Simulation summary

formula, space group, case, method, remark, result, experiment
Rb2In2As2O, C2/m, -, DFT-r2SCAN, -, atomic volume 27.8 A^3/atom, -
Sc5Au3, P4/mmm, -, MACE-MPA-0 (machine-learned potential), -, "C44 41.16 GPa; νH 0.286; polycrystalline longitudinal sound velocity 3.401 km s⁻¹; speed of sound (shear waves, polycrystal) 1.863 km s⁻¹; θD^el 223.8 K", -
In4SnC2Se, P-6m2, -, rSCAN, -, density of states N(E) averaged over approximately EF ± 0.2 eV 0.193 states/eV per atom, -
SnGeSi4C4, Cm, pressurized to 12 GPa, OFR2, -, density of states N(E) averaged over approximately EF ± 0.2 eV 0.082 states/eV per atom, -
SeOI2, P21/m, using the SOI2 cell parameters, AK13, -, calculated Eg^dir 1.556 eV, -
Sb4S3Se2Te, P3m1, -, MVS, -, harmonic mean of the directional hole effective masses 2.244 mₑ, -
Gd3SnS, Pm-3m, -, DFT (LDA), -, net magnetic moment μ 4.12 μB/atom, -
La2NP, P4/nmm, pressurized to 2 GPa, vdW-DF, -, density of states N(E) averaged over approximately EF ± 0.2 eV 0.126 states/eV per atom, -
SnPb3O6, R3, -, r²SCAN+rVV10, doubtful: two programs disagree under rev-vdW-DF2, harmonic mean of the directional hole effective masses 1.175 mₑ, -
U2Ni2In, P4/mbm, "biaxial ε∥ = +2.4%, (001) plane", DFT (LDA), -, calculated VBM–CBM gap 0.00 eV, -
La3RuGa2Zn3, P-62m, -, DFT-PBEsol, -, lowest zone-centre optic mode frequency (negative when imaginary) 52.17 cm⁻¹, -
Ti2TaCr, P4/mmm, -, MACE-MPA-0 (machine-learned potential), -, Voigt–Reuss–Hill shear modulus 37.51 GPa; Young's modulus (Voigt–Reuss–Hill average) 104.0 GPa; C11 214.1 GPa; C12 101.0 GPa; C13 122.8 GPa; C33 254.8 GPa, -
Ag3Al5, Cm, -, EAM (force field), -, atomic volume 16.7 A^3/atom, -
PtPd15, P-6m2, -, DFT-PBEsol, without LO-TO splitting, highest optical phonon frequency at Γ 225 cm⁻¹, -
Te2Se, P63mc, started as Cmc21, DFT-r2SCAN, doubtful: it includes the strain energy of another functional's geometry, relative total energy (P63mc phase taken as zero) 0.03 meV atom⁻¹, -
Sr3MgFe2O9, P-3m1, -, PBEsol+U, -, net magnetic moment μ 0.00 μB/atom, -
orthorhombic sodium tetrafluoroborate, -, "uniaxially strained by +2.4% along [001], zero transverse strain", DFT-PBEsol, -, total (electronic + ionic) dielectric constant 4.6, -
Cs2RbAsF6, Fm-3m, -, N12-SX, -, calculated VBM–CBM gap 5.88 eV, -
Cd6S2SeTe3, P3m1, -, SevenNet-l3i5 (machine-learned potential), -, atomic volume 31.8 A^3/atom, -
barium titanate, Amm2, shear strain of +3.6% between the [001] and [010] directions, DFT-HSE06, -, average nearest-neighbor distance ⟨dNN⟩ 2.044 Å; shortest Ti–neighbor distance in the first coordination shell 1.805 Å; maximum distance from Ti to its first-shell neighbors 2.323 Å, -
C20H17N3O3, P1, pressurized to 2 GPa, r²SCAN+D3(BJ), -, atomic volume 8.5 A^3/atom, "C20H17N3O3 (P1) at ambient pressure: volume 10.45 Å³/atom (293 K, diffraction)"
LaWO4, Cmmm, -, DFT-HSE06, -, lowest zone-centre optic mode frequency (negative when imaginary) -83.13 cm⁻¹, -
La2YMn4Sn4, Immm, pressurized to 6 GPa, DFT-HSE06, not the ground state, density of states N(E) averaged over approximately EF ± 0.4 eV 0.515 states/eV per atom; spin polarization around the Fermi energy -63.32 %; max. atomic spin moment ms 4.316 Bohr magnetons, -
Hf2ZrSiS8, P-42m, -, DFT-r2SCAN, -, electron effective mass m* 0.42 mₑ, -
dibarium ferrite, P4/mmm, magnetic moments in a 90° spiral, DFT-r2SCAN, -, max. atomic spin moment ms 3.654 Bohr magnetons, "BaFeO2.5 (monoclinic vacancy-ordered perovskite, P21/c): ordered moment 4.2 μB (for Fe, 300 K, neutron powder diffraction)"
Mn5Ta, P-62m, -, DFT-r2SCAN, -, net magnetic moment μ 2.92 μB/atom, -
ZnCd2HgS4, I-42m, -, MN15, -, energy at which optical absorption first reaches 10 per micrometre 3.650 eV; R at 589 nm 15.68 %; refractive index n (λ = 589 nm) 2.311; optical extinction coefficient at a wavelength of 589 nm 0.000; refractive index n (λ = 193 nm) 2.471; optical extinction coefficient at a wavelength of 193 nm 0.744, -
indium telluride chloride, C2/m, -, r²SCAN+rVV10, "doubtful: the cells may differ in a second way, such as a distortion that only some of them made, so their differences needn't come from the stated change", calculated VBM–CBM gap 1.60 eV, -
CaYLi2Pb2, P-3m1, -, PET-OMat-S (machine-learned potential), -, Voigt–Reuss–Hill shear modulus 27.63 GPa; Young's modulus (Voigt–Reuss–Hill average) 65.88 GPa; C11 83.02 GPa; C12 15.51 GPa; C13 18.53 GPa; C33 54.66 GPa, -
TiMo2TaSi4, Pmm2, "ε_biax = +2.4% in the (100) plane, all other strains zero", DFT-HSE06, -, calculated VBM–CBM gap 0.00 eV, -
ZnGa2HfO6, P-6m2, -, r²SCAN+D3(BJ), -, density of states N(E) averaged over approximately EF ± 0.2 eV 0.103 states/eV per atom, -
Fe3CoPt2, P2/m, "biaxial ε∥ = -1.2%, (010) plane", DFT-PBEsol, -, atomic volume 12.4 A^3/atom, -